Simulation summary

Formula, Symmetry, Case, Functional, Remark, Result, experiment
SnGe₃Si₂N₈, "Pm, monoclinic", "uniaxial ε_[010] = +1.6%, ε⊥ = 0", HSE06@PBE, -, calculated Eg (direct) 3.530 eV, -
FePd, R-3m, -3% biaxial strain in the (10-10) plane, LDA, -, average volume per atom 12.5 Å^3/atom, -
CuGaSiO4, Cc, +3% biaxial strain in the (001) plane, r2SCAN, without LO-TO splitting, highest Γ-point phonon frequency 1001 cm⁻¹, -
HgCd₂O₃, "Cm, monoclinic", -, SevenNet-l3i5 (machine-learned potential), -, average volume per atom 17.5 Å^3/atom, -
PtNiAl₂, "Pmn2₁, orthorhombic", "(100) biaxial strain, ε = +1%", MACE-MPA-0 (machine-learned potential), -, average volume per atom 14.2 Å^3/atom, -
anti-CdCl2-type Cs2O, R-3m, +2% biaxial strain in the (0001) plane, AM05, -, calculated band gap 0.78 eV, Cs2O (R-3m): band gap = 2.0 eV (n-type)
CuIn₂Al₃O₈, "Cm, monoclinic", "(001) biaxial strain, ε = +1.6%", SevenNet-l3i5 (machine-learned potential), -, strain energy per atom 4.132 meV/atom; avg. in-plane stress (+ = tension) 3.626 GPa, -
cubic GaAs, -, -, PET-OMAD-S (machine-learned potential), -, compression modulus 64 GPa, bulk modulus = 75.5 GPa
Re₂SSe₃, "P3̄m1, trigonal", -, PBE+D3(BJ), -, average volume per atom 18.4 Å^3/atom, -
Zr2Se3S3, -, "sheet, +2% biaxial strain in its plane", LDA, -, calculated band gap 0.64 eV, -
La₂Mn₂O₃Se₂, "I4/mmm, tetragonal", [100] axis strained uniaxially by -3%, PBEsol, -, "maximum local spin moment 3.576 μB; strain energy per atom 6.834 meV/atom; σ (uniaxial, tension positive) -4.297 GPa", "unstrained La2Mn2O3Se2 (I4/mmm): ordered moment = 4.223 μB (for Mn, 12 K, time-of-flight neutron powder diffraction)"
AgInS2, I4/mcm, -, r2SCAN, -, me* 0.14 m₀, -
WMoO6, P4cc, -0.75% biaxial strain in the (001) plane, PET-OMat-S (machine-learned potential), -, strain energy per atom 0.716 meV/atom; avg. in-plane stress (+ = tension) -1.111 GPa, -
Co₄NiSi₁₀, "Immm, orthorhombic", P = 2 GPa, r2SCAN, -, unit-cell parameter a 3.749 Å; cell length b 5.298 Å; c 18.76 Å; density 5.127 g/cc; avg. NN distance rNN 2.283 Å; shortest center-to-vertex distance in the Si coordination polyhedron 2.274 Å, -
GeZr₂O₆, "C2, monoclinic", -, RPBE, -, me* 0.82 m₀, -
KLi₂AsO₄, "I4̄2m, tetragonal", -, PBEsol, -, static dielectric constant 7.1, -
Sr₂TiRuO₆, "I4/m, tetragonal", -, MACE-MPA-0 (machine-learned potential), without LO-TO splitting, highest Γ-point phonon frequency 697 cm⁻¹, -
ZrGeO₄, "I4̄m2, tetragonal", "(110) biaxial strain, ε = +3%", LDA, -, calculated Eg (direct) 3.083 eV, -
Be, "P6₃/mmc, hexagonal", P = 16 GPa, LDA, -, "average DOS within approximately ±0.2 eV of the Fermi level 0.054 states/eV per atom; unscreened plasma energy averaged over polarisation directions 5.857 eV; ωp (basal plane) 6.271 eV; ħω_p,c 4.925 eV; (ρλ)_avg over directions 18.38 10⁻¹⁶ Ω m²; ab-plane ρ × λ 16.35 10⁻¹⁶ Ω m²", -
NiAg₉, "P6̄m2, hexagonal", -, EAM (force field), -, C44 24.58 GPa; polycrystalline Poisson's ratio ν (Hill average) 0.365; aggregate compressional wave velocity VP 3.835 km s⁻¹; polycrystalline transverse sound velocity 1.770 km s⁻¹; ΘD (elastic) 232.3 K, -
GaAl₅Sb₆, "Pmm2, orthorhombic", -, r2SCAN, -, calculated Eg (direct) 1.438 eV, -
half-Heusler YPtBi, -, -, r2SCAN, -, average volume per atom 25.1 Å^3/atom, -
Cs₂CdSeSO₆, "R3m, rhombohedral", P = 3 GPa, r2SCAN, -, average volume per atom 17.2 Å^3/atom, -
α-NaFeO2-type KBiS₂, -, -, MACE-MPA-0+D3(BJ) (machine-learned potential), -, G_Hill 23.72 GPa; VRH-averaged elastic modulus E 59.39 GPa; C11 77.76 GPa; C12 23.34 GPa; C13 26.22 GPa; C33 55.49 GPa, -
NaAu₂Cu₂P₄, "P3̄m1, trigonal", -, PET-OMat-S (machine-learned potential), without LO-TO splitting, highest Γ-point phonon frequency 506 cm⁻¹, -
ScSbSeTe2, -, sheet, r2SCAN, -, E_form -0.84 eV atom⁻¹, -
CuMnO₂, "P1̄, triclinic", "(001) biaxial strain, ε = +4.5%", optB88-vdW, -, magnetic moment 0.00 Bohr magnetons per atom, -
AlNbO₄, "P4̄m2, tetragonal", -, SevenNet-l3i5 (machine-learned potential), -, lowest zone-centre optic mode frequency (negative when imaginary) -62.09 cm⁻¹, -
scheelite-type KTcO₄, -, P = 3 GPa, PBE, -, volumetric strain -11.06 %, -
Pd₂Ge, "Pnma, orthorhombic", -, PET-OMat-S (machine-learned potential), -, average volume per atom 15.5 Å^3/atom, -
K₂TlScBr₆, "Fm3̄m, cubic", -, PBE, -, average volume per atom 39.8 Å^3/atom, -
Mo₃WSe₈, "Pmm2, orthorhombic", -, PBE+D3(BJ), -, density 7.737 g/cc; avg. NN distance rNN 2.527 Å; unit-cell parameter a 3.277 Å; cell length b 12.73 Å; c 5.676 Å; W-site bond length averaged over the 6 nearest neighbours 2.531 Å, -